Task: estimate the r2SCAN+rVV10 result for Y6Bi2AsTe3 [No. 12].
Answer: modulus of the arsenic nuclear quadrupole coupling e²Qq/h 19.7 MHz and frequency of the uppermost As NQR line 9.84 MHz

Task: estimate the DFT-r2SCAN result for Mg3Se2S [Immm].
Answer: bulk modulus divided by modulus of rigidity 1.42, speed of longitudinal sound waves 6.04 km/s, shear sound velocity 3.64 km/s, Debye-averaged speed of sound 4.03 km/s, Debye temperature 445 K and minimal lattice thermal conductivity (k_min) 1.0 W/m-K

Task: estimate the DFT-r2SCAN result for AgPd2Rh3Se8 [R3m].
Answer: ρ × λ (worst axis) 29.8 ×10⁻¹⁶ Ω m²

Task: estimate the DFT-r2SCAN result for Ca2MnPd9 [No. 123].
Answer: total magnetic moment per atom 0.4 μB per atom

Q: What does r2SCAN shifted to the HSE06 gap give for Ba2Cu2HfS5 [C2/m]?
A: The refractive index for 589 nm light polarised at an angle of 5° to the a-axis is 2.60, the refractive index at 589 nm for light polarized along b is 2.84 and the index of refraction at 589 nm almost perpendicular to the ab-plane is 2.87.

Q: What does r2SCAN+rVV10 give for Rb3PaU2S6 [C2/m]?
A: The mean Rb Bader volume is 27.1 Å³, the mean Pa Bader volume is 21.2 Å³, the mean U Bader volume is 21.8 Å³ and the mean S Bader volume is 30.9 Å³.

Q: What does DFT-r2SCAN give for PrZnSn [No. 194]?
A: The Pr 5d partial density of states at the Fermi level per eV per Pr atom is 0.38, the Zn 3d partial density of states at the Fermi level per eV per Zn atom is 0.005, the Sn 5s partial density of states at the Fermi level per eV per Sn atom is 0.005 and the Sn 5p partial density of states at the Fermi level per eV per Sn atom is 0.11.

Q: What does DFT-r2SCAN give for SnTaS2 [No. 194]?
A: The centre of gravity of the occupied S 3p states with respect to the Fermi energy is -4.20 eV.

Task: estimate the DFT-r2SCAN result for BaIr2Al9 [No. 191].
Answer: bulk modulus B 94 GPa

Task: estimate the r2SCAN shifted to the HSE06 gap result for Li2AgPbF8 [No. 65].
Answer: n_a(589 nm) 1.92, refractive index at 589 nm for light polarized along b 1.54 and refractive index at 589 nm for light polarized along c 1.61

Q: What does r2SCAN+U give for Mn3Fe2Sn(PO4)6 [No. 1]?
A: The slope of ln(magnetic moment) vs. ln(volume) is 0.19 and the B is 135 GPa.

Task: estimate the r2SCAN+rVV10 result for BiGaSe [P3m1].
Answer: DOS(E_F) (with SOC) 0.18 per eV per atom

Task: estimate the r2SCAN+rVV10 result for Au2HfTe3 [No. 11].
Answer: Au 5d partial density of states at the Fermi level per eV per Au atom 0.029, Hf 5d partial density of states at the Fermi level per eV per Hf atom 0.28, Te 5s partial density of states at the Fermi level per eV per Te atom 0.004 and Te 5p partial density of states at the Fermi level per eV per Te atom 0.091

Task: estimate the DFT-r2SCAN result for PdSnSb [No. 216].
Answer: electronic DOS at the Fermi energy 0.56 per eV per atom

Q: What does DFT-r2SCAN give for IrPd3B2 [No. 6]?
A: The Ir 5d PDOS per atom integrated over occupied states is 7.9, the centre of gravity of the occupied Ir 5d states with respect to the Fermi energy is -3.27 eV, the Pd 4d PDOS per atom integrated over occupied states is 9.1, the centre of gravity of the occupied Pd 4d states with respect to the Fermi energy is -3.54 eV, the B 2p PDOS per atom integrated over occupied states is 2.4 and the centre of gravity of the occupied B 2p states with respect to the Fermi energy is -4.94 eV.

Task: estimate the DFT-r2SCAN result for Mg14AgIn [P4/mmm].
Answer: Ag 4d PDOS per atom integrated over occupied states 9.9, centre of gravity of the occupied Ag 4d states with respect to the Fermi energy -5.17 eV, In 5s PDOS per atom integrated over occupied states 1.7, centre of gravity of the occupied In 5s states with respect to the Fermi energy -5.75 eV, In 5p PDOS per atom integrated over occupied states 3.8 and centre of gravity of the occupied In 5p states with respect to the Fermi energy -2.73 eV

Task: estimate the DFT-r2SCAN result for Pd8InP2 [No. 12].
Answer: average volume per atom 15 Å³ per atom

Q: What does DFT-r2SCAN give for Ti6IrPt [No. 200]?
A: The minimum Ti–Ti interatomic distance is 2.50 Å, the shortest Ti–Ir bond length is 2.80 Å and the shortest Ti–Pt bond length is 2.81 Å.

Q: What does DFT-HSE06 give for PuSbOSe2 [No. 129]?
A: The calculated bandgap energy is 0.0 eV.

Q: What does r2SCAN + SOC give for CuTaO3 [No. 62]?
A: The r2SCAN E_g w/ SOC is 0.86 eV.
Measurements on CuTaO3 (R-3c) find a band gap of 2.23 eV (powder, diffuse reflectance).

Q: What does DFT-r2SCAN give for GdLuV2O8 [No. 119]?
A: The effective density of states in the valence band at 300 K is 4.6e+20 cm^-3, the energy offset ΔE to the next same-spin valence band is 0.00 eV and the energy separation between the spin-up and spin-down valence-band maxima is 0.01 eV.

Q: What does DFT-r2SCAN give for CsTmP4O12·6H2O [No. 15]?
A: The hole mass parallel to the c-axis is 4.1 m0, the hole mass along the b-axis is 32 m0 and the hole effective mass along a* is 43 m0.

Q: What does DFT-r2SCAN give for Hf3TaMn8 [No. 1]?
A: The average net Bader charge per Hf atom is 1.22 e, the average net Bader charge per Ta atom is 0.33 e and the average net Bader charge per Mn atom is -0.50 e.

Task: estimate the DFT-r2SCAN result for Sc2Ni12Ge7 [No. 174].
Answer: mean Sc Bader volume 11.0 Å³, mean Ni Bader volume 12.2 Å³ and mean Ge Bader volume 14.9 Å³